r2SCAN+rVV10 predicts that the (100) face of ordered Ga₀.₇₅Al₀.₂₅N (space group Cmc2₁) has a surface formation energy of 2.32 J/m². HSE06+D3 gives CuGaO2 (space group I-42d) a V/N of 11.6 A^3/atom. When CuGaO2 (R-3m) is measured, the volume is 11.32 Å³/atom (diffraction). the study of doping limits (r2SCAN+rVV10, against HSE06's band edges) gives K2Sn2O3 (space group I213) a p-type Fermi level limit above E_v of -1.19 eV and an E_C − E_F at the n-type doping limit of 0.13 eV. DFT (r2SCAN) predicts that LiZnAlS₃ (space group P2₁) has a vertical energy gap from the conduction band edge to the next band up of 0.54 eV, a minimum VB1–VB2 splitting over states near the VBM of 0.00 eV, a m_h* along the lightest direction of 1.07 mₑ, a m_h* along the heaviest direction of 2.63 mₑ, an energy separation between the VBM and the opposite-spin valence band edge of 0.00 eV and a splitting between the top two valence bands at the VBM of 0.05 eV. HSE06+D3 predicts that CdAlSbSe (space group R3m) has a V/N of 27.8 A^3/atom. r2SCAN+rVV10 gives AgCuReCl₆ (space group R3) an enthalpy of formation of -0.80 eV per atom. r2SCAN+rVV10 predicts that ordered Li₄GeTe₀.₅Se₃.₅ (space group Pmn2₁) has a V/N of 23.1 A^3/atom. DFT (r2SCAN) predicts that La₈Ti₇TcSb₈O₄₈ (space group P312) (remark: the magnetic order is undecided) has a maximum local magnetic moment of 1.72 Bohr magnetons, a magnetization of 0.04 T and a ferromagnetic stabilization energy relative to the lowest competing magnetic order of 0.0 meV per magnetic atom. RPBE gives the (102) face of ordered HfGe₁.₅Si₀.₅ (space group Amm2) an E_ads(H) from RPBE of 0.06 eV. DFT (r2SCAN) gives LiInO₂ (space group P2) a V/N of 10.9 A^3/atom. DFT (r2SCAN) predicts that dilute-limit As incorporation in TiMnSi₂ (space group Pbam) has an As solution enthalpy of -0.34 eV, an enthalpy of solution of As at saturation of 0.43 eV, an As impurity relaxation volume Ω_rel of 2.4 Å3 and a heat of solution at saturation minus that from the element of 0.77 eV. DFT (r2SCAN) gives Ba₂YF₇ (space group C2/c) a magnetization M of 0.00 Bohr magnetons per atom.